First-principles data

r2SCAN+rVV10 gives CdI2-type MgI₂ a ΔH_f of -1.22 eV/atom. Experimentally, MgI2 (P-3m1) has a formation enthalpy of -84.8 kcal/mol.

SCAN predicts that 3C-SiC has an a-axis lattice constant of 4.352 Å. When it is measured, a = 4.36 Å (3C, 298 K).

BLYP gives theta-Fe₄Al₁₃ (C2/m, #12) an a-axis lattice constant of 15.522 Å, a length of lattice vector b of 8.141 Å, a lattice constant c of 12.576 Å and a β angle of 107.77 degrees. Experimentally, Fe4Al13 (C2/m) has a = 15.495, b = 8.084, c = 12.491 Å (monoclinic, powder XRD, on the paper's own axes).

r2SCANh gives rock-salt SrO (Fm3̄m, #225) a ΔH_f of -2.97 eV/atom. Experimentally, it has a formation enthalpy of -592 kJ/mol (298 K, Kubaschewski thermochemical tables).

vdW-DF3-opt2 gives Zr₅Ge₃ (P6₃/mcm, #193) an a-axis lattice constant of 8.052 Å and a lattice constant c of 5.582 Å. As measured, Zr5Ge3 (P63/mcm) has a = 8.01 Å (D8_8).

optB86b-vdW predicts that eta-Ti₄Ni₂O has a spin moment at the Ti site of 0.07 μ_B and a spin moment at the Ni site of 0.06 μ_B.

BLYP predicts that SrBi₂O₆ (P3̄1m, #162) has a ΔH_f of -1.36 eV/atom.

MS2 gives matlockite-type SrClF (P4/nmm) a G_iso of 27.3 GPa, an isotropic Young's modulus of 70.2 GPa, a ν_iso of 0.286, a C11 of 95.2 GPa, a C12 of 28.7 GPa and a C13 of 42.0 GPa. In experiments on SrClF (P4/nmm), the C11 is 93.8 GPa (ultrasonic and Brillouin scattering) and the C12 is 29.6 GPa (ultrasonic and Brillouin scattering).

rev-vdW-DF2 gives Na2IrO3 (C2/m) (remark: the same as without the splitting, since it is a metal in rev-vdW-DF2) a highest Γ phonon frequency (with NAC) of 530 1/cm.

AM05 predicts that IrS2 (Pnma) has a V/N of 16.4 Å3/atom. As measured, it has a volume of 16.54 Å³/atom (diffraction).

PBE0 gives monoclinic Cu2GeS3 (Cc) a ΔH_f of -0.44 eV/atom. In experiments on Cu2GeS3 (Cc), the formation enthalpy is -226 kJ/mol (298 K, EMF).

r2SCAN-L predicts that Heusler Ni₂NbAl has a net magnetization of 0.00 μB per atom.

optB86b-vdW predicts that TbPO4 (I41/amd) has a G_iso of 61.5 GPa, an isotropic Young's modulus of 162 GPa, a ν_iso of 0.319, a C11 of 281 GPa, a C12 of 30.5 GPa and a C13 of 97.7 GPa.

G₀W₀@r2SCAN+U with spin-orbit coupling gives pyrophanite (MnTiO3) (R-3) (on the r2SCAN+U structure) a computed band gap E_g of 3.52 eV.

optB86b-vdW gives AgAsSe2 (R-3m) a ΔH_f of -0.08 eV/atom. As measured, AgAsSe2 (phase not stated) has a formation enthalpy of -54.4 kJ/mol (298 K, EMF).

vdW-DF-cx predicts that CeIn3 (Pm-3m) has an a-axis lattice constant of 4.638 Å. Measurements on it find a = 4.689 Å (Cu3Au type).